{"formula": "indium(III) nitride", "sg": "F-43m, #216", "xc": "GFN1-xTB (tight binding)", "volume [Å³/atom]": 17, "measured": "InN (P63mc): volume 15.39 Å³/atom (diffraction)"}
{"formula": "sodium iridate", "sg": "C2/m, #12", "xc": "PBE", "volume [Å³/atom]": 12}
{"formula": "Ti2NiCu", "sg": "P2_1/m, #11", "xc": "EAM (force field)", "volume [Å³/atom]": 15}
{"formula": "BaZrNi10", "sg": "P6/mmm, #191", "case": "ε_biax = -1% in the (0001) plane", "xc": "PBE", "volume [Å³/atom]": 14}
{"formula": "ZrTiSi2", "sg": "Pmc2_1, #26", "xc": "PBEsol", "volume [Å³/atom]": 16}
{"formula": "Ge3ZrSn2O9", "sg": "Cmmm, #65", "xc": "MACE-MPA-0 (machine-learned potential)", "volume [Å³/atom]": 14}
{"formula": "Mg2SnGeN4", "sg": "Pc, #7", "case": "ε_biax = +0.75% in the (100) plane", "xc": "PBE", "volume [Å³/atom]": 13}
{"formula": "yttrium tantalate", "sg": "P-4m2, #115", "case": "at 10 GPa", "xc": "PET-OMAD-S (machine-learned potential)", "volume [Å³/atom]": 11, "measured": "YTaO4 (P2/c) at ambient pressure: volume 12.25 Å³/atom (diffraction)"}
{"formula": "SrAu2", "sg": "P6/mmm, #191", "xc": "PET-OMAD-S (machine-learned potential)", "volume [Å³/atom]": 24, "measured": "SrAu2 (Imma): volume 24.15 Å³/atom (diffraction)"}
{"formula": "Fe2PBi", "sg": "P-6m2", "case": "at 7.5 GPa", "xc": "CHGNet 0.3.0 (machine-learned potential)", "volume [Å³/atom]": 15}
{"formula": "CdZn2SeTe2", "sg": "Cm, #8", "case": "ε_biax = +1.2% in the (010) plane", "xc": "PET-OMat-S (machine-learned potential)", "volume [Å³/atom]": 30}
{"formula": "AlGa3N4", "sg": "P3m1, #156", "xc": "GFN1-xTB (tight binding)", "volume [Å³/atom]": 13}